tetragonal barium metatitanate | SevenNet-l3i5+D3(BJ) (machine-learned potential) | volume: 13.1 Å³/atom; vs expt.: volume 12.86 Å³/atom (diffraction)
rhombohedral PtCo3GeSi3 (R3) | DFT (r2SCAN) (remark: doubtful: it includes the strain energy of another functional's geometry) | formation energy: -0.30 eV/atom
tetragonal Pd2CoFe9 (P4/mmm), +1.5% equibiaxial strain in (001) | DFT-PBEsol | density of states within about 0.4 eV of the Fermi level: 0.860 states/eV per atom | spin polarisation near the Fermi level: -47.38 % | largest spin moment on one atom: 2.812 μB | energy relative to the unstrained cell: 1.981 meV/atom | mean in-plane stress, positive in tension: 1.733 GPa
monoclinic SnPS3 (P21/c) | DFT-PBEsol | calculated band gap: 1.68 eV
monoclinic Pt3PdSiGe3 (Pm), +1.6% equibiaxial strain in (010) | DFT-PBEsol | density of states within about 0.2 eV of the Fermi level: 0.257 states/eV per atom | energy relative to the unstrained cell: 4.864 meV/atom | mean in-plane stress, positive in tension: 3.072 GPa
cubic Cs3AlF6 (Fm-3m) | MACE-MPA-0 (machine-learned potential) | volume: 21.0 Å³/atom; vs expt.: volume 20.26 Å³/atom (diffraction)
cubic rubidium hexabromotellurate(IV) | MACE-MPA-0 (machine-learned potential) | bulk modulus: 9 GPa; vs expt.: bulk modulus 15.25 GPa (powder, synchrotron X-ray diffraction to 6.8 GPa)
hexagonal Au5Na (P6/mmm) | PET-OMat-S (machine-learned potential) | volume: 21.1 Å³/atom
hexagonal Mo2SSe3 (P-6m2), +0.75% equibiaxial strain in (0001) | PBE+D3(BJ) | lattice constant a: 3.269 Å | lattice constant c: 25.06 Å | density: 6.599 g/cm³ | mean distance to the nearest neighbour: 2.492 Å | shortest distance from Se to its first shell of neighbours: 2.526 Å | longest distance from Se to its first shell of neighbours: 2.534 Å
LiBiZr2O6 (C2/m) | DFT (LDA) | formation energy: -2.86 eV/atom
monoclinic ReWS4 (P21/m), at 1 GPa | r2SCAN+D3(BJ) | volume: 17.9 Å³/atom
monoclinic W4Se7Te (Pm), +0.8% equibiaxial strain in (001) | r2SCAN+D3(BJ) | longest distance from Te to its first shell of neighbours: 2.710 Å | strain normal to the (001) plane: -0.342 %
Ge4P2BrCl, atomically thin sheet, uniaxial strain ε_yy = +3%, y in-plane and ⊥ shortest lattice vector | DFT (r2SCAN) (remark: doubtful) | electron affinity: 4.22 eV
hexagonal CdKCO3F (P-6m2) | GLLB-SC | calculated smallest direct gap: 4.185 eV; vs expt.: optical gap 5.46 eV (powder, UV-vis diffuse reflectance)
cubic AuCo3 (Pm-3m) | DFT (r2SCAN) | elastic constant C12: 146.5 GPa | elastic constant C44: 119.8 GPa | largest spin moment on one atom: 2.008 μB | Poisson's ratio (Hill average): 0.294 | longitudinal speed of sound in a polycrystal: 4.935 km/s | transverse speed of sound in a polycrystal: 2.664 km/s
ZrCuAl2 (P4/nmm) | DFT-PBE (remark: without LO-TO splitting) | highest zone-center phonon frequency: 330 cm-1
rock-salt tantalum(IV) carbide (Fm-3m) | DFT-PBE | density of states within about 0.2 eV of the Fermi level: 0.322 states/eV per atom | mean Fermi velocity: 9.457 10⁵ m/s
tetragonal ScLaGe (I4/mmm) | LDA+SOC (remark: doubtful: it includes the strain energy of another functional's geometry) | formation energy: -0.74 eV/atom
tetragonal NbTiSr2O6 (P4/mmm) | AM05 (remark: doubtful: it includes the strain energy of another functional's geometry) | formation energy: -3.23 eV/atom
Pb3S2Se (P-3m1) | DFT-PBEsol | bulk modulus: 58 GPa
SnGe (P63mc) | LAK | volume: 30.7 Å³/atom
trigonal Sn4C3Ge (P3m1) | DFT (LDA) | density of states within about 0.2 eV of the Fermi level: 0.228 states/eV per atom
tetragonal NbTiPb2O6 (P4/mmm) | DFT-PBEsol | formation energy: -2.27 eV/atom
tetragonal MoWSe6 (P4/mmm) | DFT (LDA) | formation energy: 0.24 eV/atom
rhombohedral HfSiC2 (R3m) | PET-OMAD-S (machine-learned potential) | elastic constant C44: 21.78 GPa | Poisson's ratio (Hill average): 0.351 | longitudinal speed of sound in a polycrystal: 5.697 km/s | transverse speed of sound in a polycrystal: 2.726 km/s | elastic Debye temperature: 387.8 K
tetragonal AlTi2La3O9 (P4/mmm) | DFT (r2SCAN) | volume: 11.8 Å³/atom
cubic InRbCs2F6 (Fm-3m), -4.5% strain along the [111] axis, no transverse cell relaxation | r2SCANh | calculated smallest direct gap: 7.871 eV
rhombohedral Al2TiLaO6 (R32) | DFT-PBE | volume: 10.4 Å³/atom
hexagonal NiPt2Fe (P-6m2) | DFT-PBEsol | resistivity times mean free path, ρλ (mean over directions): 7.181 10⁻¹⁶ Ω m² | resistivity times mean free path, ρλ (in the basal plane): 5.439 10⁻¹⁶ Ω m² | resistivity times mean free path, ρλ (along c): 19.98 10⁻¹⁶ Ω m²
orthorhombic VWO4 (Cmmm) | DFT-PBE | lattice constant a: 6.645 Å | lattice constant b: 6.853 Å | lattice constant c: 2.862 Å | density: 7.614 g/cm³ | mean distance to the nearest neighbour: 1.967 Å | shortest distance from O to its first shell of neighbours: 1.942 Å
rock-salt CdS (Fm-3m) | PBE+D2 | volume: 19.5 Å³/atom; vs expt.: CdS (F-43m): volume 24.81 Å³/atom (diffraction)
tetragonal MoWO6 (P4mm), at 3 GPa | DFT-PBE | lattice constant a: 5.313 Å | lattice constant c: 3.989 Å | density: 5.541 g/cm³ | mean distance to the nearest neighbour: 1.819 Å | shortest distance from O to its first shell of neighbours: 1.717 Å | longest distance from O to its first shell of neighbours: 1.905 Å